[r²SCAN] KAu2Bi (space group Pmmn): E_form = -0.3 eV atom⁻¹
[HSE06] NaYSe2 (space group R-3m): net magnetization = 0.0 μ_B/atom
[r2SCAN+U+rVV10] CsMnBrCl3 (space group Cmcm): D_calc = 3.42 g/cm^3, formation energy with respect to competing phases = 122 meV atom⁻¹, density of states at the Fermi level = 0.12 per eV per atom
[r2SCAN+U+rVV10] MnV2Cl6 (space group Pnn2): D_calc = 3.11 g/cm^3, formation energy with respect to competing phases = 51 meV atom⁻¹
[DD-RSH-CAM with spin-orbit coupling] CaPbCl4 (space group I4_1/amd): calculated excess of the smallest direct bandgap over the fundamental bandgap at the DD-RSH-CAM level = 0.55 eV
[r²SCAN] K2Ti(BO3)2 (space group R-3m): net magnetization = 0.0 μ_B/atom
[HSE06] Cu3In3SiSe8 (space group P-4): calculated band gap = 1.4 eV
[r2SCAN+rVV10] RbAu2Br7 (space group P1): net magnetization = 0.0 μ_B/atom
[r²SCAN] CeNiBC (space group P4/nmm): D_calc = 7.34 g/cm^3, formation energy with respect to competing phases = -6 meV atom⁻¹, cohesive energy per atom = 6.11 eV atom⁻¹, density of states at the Fermi level = 0.94 per eV per atom
[r²SCAN] neptunium(IV) chloride (space group I4_1/amd): atomic volume = 26 Å3/atom; vs lab value: volume = 25.38 Å³/atom (diffraction)
[r²SCAN] MgRuRhBi (space group F-43m): D_calc = 10.95 g/cm^3, cohesive energy per atom = 4.03 eV atom⁻¹, density of states at the Fermi level = 0.28 per eV per atom
[PBE] AuWS2 (space group P6_3/mmc): atomic volume = 21 Å3/atom
[r²SCAN] LaIrH5 (space group Immm): D_calc = 8.11 g/cm^3, formation energy with respect to competing phases = 35 meV atom⁻¹, cohesive energy per atom = 3.84 eV atom⁻¹, density of states at the Fermi level = 0.06 per eV per atom
[r²SCAN] Ta2Ni4P (space group P4_2/mnm): D_calc = 11.43 g/cm^3, formation energy with respect to competing phases = 232 meV atom⁻¹, cohesive energy per atom = 5.73 eV atom⁻¹, density of states at the Fermi level = 0.59 per eV per atom
[r²SCAN] CeRuTe (space group F-43m): E_form = -0.8 eV atom⁻¹
[HSE06] YOF (space group Pca21): calculated smallest valence-to-conduction band separation at the same k-point = 6.86 eV, D_calc = 4.98 g/cm^3; vs lab value: YOF (R-3m): band gap = 7.2 eV (powder); YOF (phase not stated): density = 5.18 g/cm³